ThPt3 in Pm-3m
functional: DFT-PBEsol
bulk modulus B: 202 GPa

SnPtS2Se2, 2D form
functional: PBE0@PBE
calculated smallest direct gap: 2.712 eV

GeSi2O6 in C222, at p = 4 GPa
functional: BLYP
remark: doubtful
direction-averaged hole mass mh (harmonic mean): 2.485 m_e

BaCo2Bi2O in P4/mmm, biaxial ε∥ = -0.75%, (001) plane
functional: DFT-PBE
unit-cell parameter a: 3.806 Å
cell parameter along the c axis: 9.329 Å
mass per unit volume: 8.469 g/cm³
mean distance to the closest neighbouring atom: 2.521 Å
shortest center-to-vertex distance in the Co coordination polyhedron: 1.903 Å
maximum first-shell Co–neighbour separation r_max: 1.903 Å

low quartz (SiO2), at p = 4 GPa
functional: DFT-PBEsol
remark: doubtful
direction-averaged hole mass mh (harmonic mean): 3.213 m_e

Mg5Zn2O7 in C2/m
functional: MACE-MPA-0+D3(BJ) (machine-learned potential)
VRH shear modulus G: 103.6 GPa
VRH-averaged elastic modulus E: 257.0 GPa
Poisson's ratio (Hill): 0.240
polycrystalline longitudinal sound velocity: 8.167 km/s
vt (polycrystal): 4.775 km/s
Debye temperature from elastic wave velocities: 744.2 K

NbVCo3Cu3 in P-4m2
functional: DFT-PBE
remark: doubtful: it includes the strain energy of another functional's geometry
E_form: 0.1 eV per atom

TaRu2Co3 in P3m1
functional: MACE-MPA-0 (machine-learned potential)
mean atomic volume: 13 Å³ per atom

Ta2CN in P-6m2
functional: optB88-vdW
calculated electronic band gap: 0.0 eV

Hf3GeO8 in P-43m, biaxial ε∥ = +1%, (111) plane
functional: HSE06@PBE
calculated electronic band gap: 6.2 eV

beta-WP2
functional: DFT-PBE
mean atomic volume: 15 Å³ per atom
experimental value: volume = 14.64 Å³/atom (diffraction)

Bi4Sb2Te9 in C2/m, under uniaxial strain of -4.5% in the [010] direction
functional: B3LYP
calculated electronic band gap: 0.6 eV

bcc Bi
functional: DFT (LDA)
DOS near EF (about ±0.2 eV): 0.669 states/eV per atom
avg. Fermi velocity vF: 13.26 10⁵ m/s

In5GaP5Sb in P3m1
functional: RPBE
E_form: -0.2 eV per atom

TaSbO5 in I4mm
functional: HSE06@PBE
calculated smallest direct gap: 3.904 eV

LiPtF6 in R-3, under uniaxial strain of -1% in the [0001] direction
functional: AM05
DOS near EF (about ±0.2 eV): 0.925 states/eV per atom

HfSnO4 in Pmmn
functional: DFT-r2SCAN
mean atomic volume: 11 Å³ per atom

NbMo2TaS8 in Imm2
functional: optB88-vdW
DOS near EF (about ±0.4 eV): 0.352 states/eV per atom

SbTeI in P21/c
functional: PBE+D3(BJ)
mean atomic volume: 36 Å³ per atom
experimental value: SbTeI (C2/m): volume = 34.63 Å³/atom (diffraction)

Sn4SiGe3 in P3m1
functional: DFT-r2SCAN
mean atomic volume: 28 Å³ per atom

CoPt2NiAl4 in I4mm
functional: DFT-PBEsol
magnetic moment: 0.1 Bohr magnetons per atom

MnNbGe2 in P2_1
functional: PET-OMat-S (machine-learned potential)
remark: without LO-TO splitting
highest phonon wavenumber at q = 0 (without LO–TO splitting): 277 cm⁻¹

wurtzite AlAs, +1.5% [0001]/[11-20] shear strain
functional: DFT-PBEsol
elastic strain energy: 0.499 meV atom⁻¹
shear stress: 0.466 GPa

ZnIn2S4 in Aem2
functional: LAK
calculated electronic band gap: 2.3 eV
experimental value: ZnIn2S4 (phase not stated): optical gap = 2.43 eV (powder, direct, hydrothermal microspheres, UV-Vis DRS Tauc plot)